Calculated properties

PET-OMat-S (machine-learned potential) run on NaN3 (space group No. 166) finished: C44 = 3.12 GPa, Hill-averaged Poisson ratio = 0.349
PET-OMAD-S (machine-learned potential) run on Ru2PtNi (space group No. 187) finished: C44 = 93.61 GPa, Hill-averaged Poisson ratio = 0.330, longitudinal wave speed cL in a polycrystal = 5.463 km s⁻¹, transverse acoustic velocity vT in polycrystalline form = 2.752 km s⁻¹, θD^el = 389.4 K
PET-OMAD-S (machine-learned potential) run on SnSiGe2 (space group No. 115) finished: C44 = 35.88 GPa, Hill-averaged Poisson ratio = 0.295, empirically estimated Vickers hardness = 4.289 GPa, longitudinal wave speed cL in a polycrystal = 4.455 km s⁻¹, transverse acoustic velocity vT in polycrystalline form = 2.402 km s⁻¹, θD^el = 274.4 K
PBEsol run on In2NP (space group No. 115) finished: C44 = 43.89 GPa, Hill-averaged Poisson ratio = 0.328, empirically estimated Vickers hardness = 5.344 GPa, longitudinal wave speed cL in a polycrystal = 4.930 km s⁻¹, transverse acoustic velocity vT in polycrystalline form = 2.493 km s⁻¹, θD^el = 306.4 K
SevenNet-0 (machine-learned potential) run on AuCuSn2 (space group P-3m1) finished: C44 = 19.19 GPa, Hill-averaged Poisson ratio = 0.409, longitudinal wave speed cL in a polycrystal = 3.123 km s⁻¹, transverse acoustic velocity vT in polycrystalline form = 1.224 km s⁻¹, θD^el = 149.0 K
r2SCAN run on alpha-Ca finished: C44 = 16.73 GPa, direction-averaged Drude plasma frequency = 4.612 eV, (ρλ)_avg over directions = 12.80 10⁻¹⁶ Ω m², Hill-averaged Poisson ratio = 0.286, longitudinal wave speed cL in a polycrystal = 4.404 km s⁻¹, transverse acoustic velocity vT in polycrystalline form = 2.409 km s⁻¹ [lab value: C44 14 GPa (single crystal), Poisson's ratio 0.31 (348 K), longitudinal speed of sound 4.39 km/s, transverse speed of sound 2.49 km/s]
PET-OMAD-S (machine-learned potential) run on Hf2TiC2N (space group P-3m1) finished: C44 = 195.5 GPa, Hill-averaged Poisson ratio = 0.205, longitudinal wave speed cL in a polycrystal = 6.620 km s⁻¹, transverse acoustic velocity vT in polycrystalline form = 4.033 km s⁻¹, θD^el = 592.1 K
PET-OMAD-S (machine-learned potential) run on CaPt5 (space group No. 191) finished: C44 = 84.88 GPa, Hill-averaged Poisson ratio = 0.301, longitudinal wave speed cL in a polycrystal = 4.353 km s⁻¹, transverse acoustic velocity vT in polycrystalline form = 2.321 km s⁻¹, θD^el = 295.7 K
GFN1-xTB (tight binding) run on Ga2PAs (space group No. 166), same cell size and shape as Al2PAs finished: C44 = 60.66 GPa, Hill-averaged Poisson ratio = 0.358, longitudinal wave speed cL in a polycrystal = 5.385 km s⁻¹, transverse acoustic velocity vT in polycrystalline form = 2.530 km s⁻¹, θD^el = 331.1 K
PBEsol run on Pb2SnS2Se (space group No. 139) finished: C44 = 17.01 GPa, Hill-averaged Poisson ratio = 0.273, longitudinal wave speed cL in a polycrystal = 3.697 km s⁻¹, transverse acoustic velocity vT in polycrystalline form = 2.064 km s⁻¹, θD^el = 231.5 K
PET-OMAD-S (machine-learned potential) run on ZrTaCN (space group No. 123) finished: C44 = 92.31 GPa, Hill-averaged Poisson ratio = 0.278, longitudinal wave speed cL in a polycrystal = 6.476 km s⁻¹, transverse acoustic velocity vT in polycrystalline form = 3.590 km s⁻¹, θD^el = 529.5 K
PET-OMAD-S (machine-learned potential) run on TiNb2Al (space group No. 123) finished: C44 = 42.29 GPa, Hill-averaged Poisson ratio = 0.415
PET-OMat-S (machine-learned potential) run on alpha-Mg finished: C44 = 18.83 GPa, Hill-averaged Poisson ratio = 0.241, longitudinal wave speed cL in a polycrystal = 5.691 km s⁻¹, transverse acoustic velocity vT in polycrystalline form = 3.325 km s⁻¹, θD^el = 387.9 K [lab value: C44 16.4 GPa (single crystal, 298 K), Poisson's ratio 0.3 (acoustic wave velocities), longitudinal speed of sound 5.7 km/s (298 K), transverse speed of sound 3.17 km/s, Debye temperature 320 K (calorimetric, from Cv measurements)]
PBEsol run on rock-salt TiN (space group Fm-3m) finished: C44 = 170.9 GPa, Hill-averaged Poisson ratio = 0.227, longitudinal wave speed cL in a polycrystal = 10.15 km s⁻¹, transverse acoustic velocity vT in polycrystalline form = 6.032 km s⁻¹, θD^el = 945.5 K [lab value: C44 163 GPa (cubic), Poisson's ratio 0.19 (polycrystal, 298 K), longitudinal speed of sound 9.4 km/s (Brillouin scattering), transverse speed of sound 5.72 km/s (Brillouin scattering), Debye temperature 636 K (B1, calorimetric, computed per mole of metal atoms, not per mole of all atoms, low-temperature specific heat)]
PET-MAD-S 1.6 (machine-learned potential) run on AuAg2Cd (space group No. 164) finished: C44 = 22.78 GPa, Hill-averaged Poisson ratio = 0.382, longitudinal wave speed cL in a polycrystal = 3.177 km s⁻¹, transverse acoustic velocity vT in polycrystalline form = 1.389 km s⁻¹, θD^el = 177.7 K
SevenNet-l3i5 (machine-learned potential) run on Ru2RhPt (space group No. 139) finished: C44 = 118.5 GPa, Hill-averaged Poisson ratio = 0.354, longitudinal wave speed cL in a polycrystal = 5.284 km s⁻¹, transverse acoustic velocity vT in polycrystalline form = 2.510 km s⁻¹, θD^el = 345.0 K